Simulation summary

When AlSnAsO6 (P312) is calculated with DFT (r2SCAN), the theoretical density is 5.94 g/cc, the energy relative to competing phases is 14 meV per atom and the cohesive energy Ec is 5.03 eV/atom.
When Ga2TeSe2 (Pmmn) is calculated with HSE06+D3, the volume per atom is 26 Å^3/atom. Measurements on Ga2TeSe2 (I41md) find a volume of 28.26 Å³/atom (diffraction).
We ran DFT (r2SCAN) on ScHf2N3 (P-3m1) and found that its theoretical density is 10.68 g/cc, its energy relative to competing phases is 11 meV per atom, its cohesive energy Ec is 7.22 eV/atom and its density of states at the Fermi level is 0.24 per eV per atom.
We ran DFT (r2SCAN) on the (30-32) surface of Rh2Si (P-62m) and found that its E_surf is 2.0 J/m².